Task: estimate the DFT-LDA result for ZrNiSi4 (R-3m).
Answer: DOS within ~0.2 eV of EF 0.275 states/eV per atom

Task: estimate the r²SCAN result for YNbO4 (C2/m).
Answer: average distance from the Y site to its 6 nearest neighbors 2.263 Å

Q: What does SG4 give for KN3 (R-3m)?
A: The V/N is 20.9 A^3/atom.
In the lab, KN3 (I4/mcm) shows a volume of 16.62 Å³/atom (diffraction).

Task: estimate the PBEsol+DMFT result for TiW4 (I4/m).
Answer: maximum long-time d-shell magnetic moment in the paramagnetic phase 0.100 μ_B, largest instantaneous d-shell moment m_inst 1.588 μ_B and quasi-particle mass in units of the bare band mass 1.039